Simulation summary

compound, space group, case, experimental value, method, remark, bulk modulus B [GPa]
ZrW2O8, P213, -, bulk modulus = 72.5 GPa (cubic), DFT-PBE, -, 90
MgO, Fm-3m, -, bulk modulus = 163 GPa (periclase), DFT-PBEsol, -, 158
Ca(OH)2, P-3m1, -, bulk modulus = 33 GPa, SCAN, -, 46
rock-salt hafnium mononitride, "Fm-3m, No. 225", -, "bulk modulus = 306 GPa (rock salt, from single-crystal elastic constants)", HSEsol, -, 303
reedmergnerite (NaSi3BO8), -, -, "bulk modulus = 68.7 GPa (triclinic feldspar, B ordered in T1o, high-pressure powder X-ray diffraction)", "HSE06, Reuss's bound, as under hydrostatic pressure", -, 67
rhombohedral dipotassium magnesium dicarbonate, "R-3m, No. 166", -, "bulk modulus = 57 GPa (single crystal, synchrotron single-crystal XRD in a diamond-anvil cell)", vdW-DF2, -, 61
rock-salt strontia, "Fm-3m, No. 225", on the r2SCAN structure, "bulk modulus = 89.28 GPa (298 K, isothermal)", "AFQMC, under hydrostatic pressure", "in a supercell of 8 atoms, carried to the infinite crystal by the RPA", 96
strontianite (strontium carbonate), -, -, "bulk modulus = 58 GPa (strontianite, diamond-anvil direct volume measurement)", "RPBE, Reuss's bound, as under hydrostatic pressure", -, 47
forsterite (Mg2SiO4), Pnma, -, "bulk modulus = 128.6 GPa (forsterite, 298 K, adiabatic)", vdW-DF2, -, 116
alpha-beryllium dihydride, "Ibam, No. 72", -, -, "PET-OMat, Reuss's bound at 300 K, on a structure that the potential relaxed and DFT didn't", -, 20
hexagonal gallium monosulfide, -, -, bulk modulus = 37 GPa, "HSEsol, Reuss's bound, as under hydrostatic pressure", -, 10
sylvanite (AgAuTe4), -, -, "bulk modulus = 41.1 GPa (low-pressure monoclinic P2/c, single crystal, 300 K, high-pressure XRD)", "RPBE, Reuss's bound, as under hydrostatic pressure", -, 14
manganese(II) metasilicate clinopyroxene, -, -, bulk modulus = 102 GPa (clinopyroxene P21/c), "rVV10, Reuss's bound, as under hydrostatic pressure", -, 72
hexagonal close-packed zirconium, -, -, "bulk modulus = 95.3 GPa (hcp, 298 K, self-consistent average of single-crystal elastic constants)", DFT-HSE06, -, 99
monoclinic LaCOB, "Cm, No. 8", -, -, r2SCAN+D4, -, 104
rutile stannic oxide, -, -, bulk modulus = 212.3 GPa (rutile), revPBE, -, 161
CsCl-type CsBr, Pm-3m, -, bulk modulus = 15.7 GPa (B2 (CsCl-type)), r2SCAN+D4, -, 16
B1 ytterbium monotelluride, -, -, bulk modulus = 46 GPa (298 K), B3LYP, -, 35
rhombohedral bismuth(III) telluride, -, -, "bulk modulus = 28.1 GPa (powder, equation-of-state fit below 3.2 GPa)", optB88-vdW, -, 27
beta-sulfate of potash, -, -, -, DFT-HSE06, -, 29
rock-salt TaC, Fm-3m, -, "bulk modulus = 283 GPa (rock salt, single crystal, from measured single-crystal elastic constants)", r2SCANh, -, 350
rock-salt thulium(II) telluride, "Fm-3m, No. 225", 4f electrons in the valence, "bulk modulus = 38 GPa (single crystal, 300 K, from (c11+2c12)/3)", PBE0, -, 38
cubic yttrium hexaboride, "Pm-3m, No. 221", -, "bulk modulus = 165.9 GPa (cubic CaB6-type, 300 K, synchrotron X-ray diffraction in diamond anvil cell)", BLYP, -, 165
FeAl, Pm-3m, -, "bulk modulus = 138 GPa (298 K, isothermal)", AM05, -, 191